Computed values

Task: estimate the DFT-HSE06 result for In2HfI6 (indium hafnium iodide) (space group P21/c, #14).
Answer: calculated band gap E_g 2.22 eV

Q: What does Band-to-band tunnelling model with HSE06 gap and PBE momentum matrix elements give for a 2H-AlGaN2 layer (20 µm, 2.8e16 cm⁻³ doping)?
A: The log10 of the tunneling current at the breakdown voltage is -13 A/cm².

Task: estimate the DFT-HSE06 result for Y6TeO12 (space group R-3, #148).
Answer: calculated min. direct gap 4.91 eV

Task: estimate the DFT-r2SCAN result for MnP-type rhodium monoarsenide.
Answer: atomic volume 15.6 A^3/atom
When RhAs (Pnma) is measured, the volume is 15.09 Å³/atom (diffraction).